Cs6OCl4 (R-3c) by HSE06@PBE -> computed electronic band gap 3.7 eV
Mg2ZnO3 (P-6m2), (0001) in-plane biaxial strain of -0.5% by mBJ -> conduction-band effective mass 0.44 m_0
MgZnO2 (P3m1), +0.8% biaxial strain in the (0001) plane by GGA-PBE -> cell parameter a 3.326 angstrom, c-axis lattice parameter 5.164 angstrom, density ρ 4.084 g/cc, nearest-neighbor distance averaged over all atoms 2.002 angstrom, shortest Zn–neighbor distance in the first coordination shell 2.013 angstrom, distance from Zn to its farthest first-shell neighbor 2.015 angstrom
Zr2SiGeO8 (Cm) by HSE -> computed direct band gap 5.471 eV
MgMnTe2 (P-4m2), +2.4% strain along [001], no Poisson relaxation by r²SCAN -> total magnetic moment per atom 0.0 μB per atom
ordered NbW0.5Mo0.5S4 (P3m1), (0001) in-plane biaxial strain of +3% by PBE+D3(BJ) -> total energy per atom referenced to zero strain 24.46 meV atom⁻¹, ⟨σ_∥⟩ (tension positive) 7.196 GPa
Li2PdH4 (I4/mmm) by GGA-PBEsol -> conduction-band effective mass 0.33 m_0
rock-salt TiC (Fm-3m) by GGA-PBE -> V/N 10 Å3/atom; vs experimental value: volume 10.13 Å³/atom (diffraction)
HgSnCO (R3m) by SevenNet-l3i5 (machine-learned potential) -> E_form 0.1 eV/atom
ordered Ge0.125Si0.875 (R3m), under biaxial strain of -2.25% in the (0001) plane, other dimensions fixed by GGA-PBEsol -> total energy per atom referenced to zero strain 15.80 meV atom⁻¹, ⟨σ_∥⟩ (tension positive) -5.740 GPa
ordered LiTa0.5Nb0.5O3 (R3), at p = 8 GPa by GGA-PBEsol -> frequency of the lowest Γ-point optical mode (negative values denote imaginary frequencies) 157.3 cm^-1, average electronic part of the relative permittivity 5.452, static refractive index n(0) averaged over directions 2.335, birefringence (n_e − n_o) 0.011
HfNbC2 (Pmmm) by GGA-PBE -> density ρ 10.35 g/cc, nearest-neighbor distance averaged over all atoms 2.275 angstrom
ZnHfTa2O8 (P2) by GGA-PBE -> E_form -2.8 eV/atom
ReMoSe4, 2D sheet by GGA-PBE -> nearest-neighbor distance averaged over all atoms 2.523 angstrom, thickness between the outermost atoms 3.575 angstrom, cell parameter a 3.247 angstrom, b-axis lattice constant 5.786 angstrom, ⟨d_NN⟩ (Re site, 6-fold coordination) 2.531 angstrom
CsKHCl (P4mm) by GW (G0W0 from PBE) -> computed electronic band gap 5.2 eV
B1 AgCl, (111) in-plane biaxial strain of +1.6% by B3LYP -> computed electronic band gap 2.7 eV; vs experimental value: unstrained AgCl (Fm-3m): band gap 3.2 eV (298 K)
CsInCl4 (P42/nmc), at p = 2 GPa by GGA-PBEsol -> V/N 32 Å3/atom
PtAs (P63/mmc) by vdW-DF2 -> E_form -0.1 eV/atom
Ru2FeV (Fm-3m), constrained to the Ru2FeSn lattice by GGA-PBEsol -> density of electronic states g(E) within roughly 0.2 eV on either side of the Fermi level 0.712 states/eV per atom, average Fermi velocity 2.895 10⁵ m/s, spin polarization around the Fermi energy -13.22 %, Hill-averaged shear modulus G_H 79.24 GPa, isotropic Young's modulus in the Voigt–Reuss–Hill (VRH) scheme 201.5 GPa, C11 244.7 GPa
MgSnO2 (P4mm) by RPBE+D3 (remark: doubtful: it includes the strain energy of another functional's geometry) -> E_form -1.7 eV/atom
ordered WNbSe3.5Te0.5 (Pm), (001) in-plane biaxial strain of -1.5% by PBE+D3(BJ) -> computed electronic band gap 0.0 eV
TiTaSi4 (F222) by optB86b-vdW -> E_form -0.5 eV/atom
SrFe2P4O14 (P-1), (001) in-plane biaxial strain of +1.5% by rSCAN (remark: not the ground state; doubtful) -> conduction-band effective mass 7.79 m_0
AuCu2 (P-3m1), under uniaxial strain of -2% in the [0001] direction by PET-OMAD-S (machine-learned potential) -> frequency of the lowest Γ-point optical mode (negative values denote imaginary frequencies) 82.47 cm^-1
GaAlNAs (R3m) by r²SCAN -> computed electronic band gap 0.0 eV
NiPtAg2Co4 (P4/mmm) by GGA-PBE -> total magnetic moment per atom 1.0 μB per atom
H-LaBO3 (P21/m) by HSE -> computed direct band gap 6.537 eV
NbPI (P-6m2), under biaxial strain of +1.5% in the (0001) plane, other dimensions fixed by r2SCAN+rVV10 -> density of electronic states g(E) within roughly 0.2 eV on either side of the Fermi level 1.021 states/eV per atom
Cs2SnF6 (Fm-3m) by GW (G0W0 from PBEsol) -> computed electronic band gap 9.8 eV
InGaAl4As6 (C222), (001) in-plane biaxial strain of -1.2% by DFT-LDA -> conduction-band effective mass 0.08 m_0
TaF5 (I4/m) by PBE+D3(BJ) -> bulk modulus B 21 GPa
D022 VNi3 (I4/mmm) by CHGNet 0.3.0 (machine-learned potential) -> V/N 11 Å3/atom; vs experimental value: volume 11.14 Å³/atom (diffraction)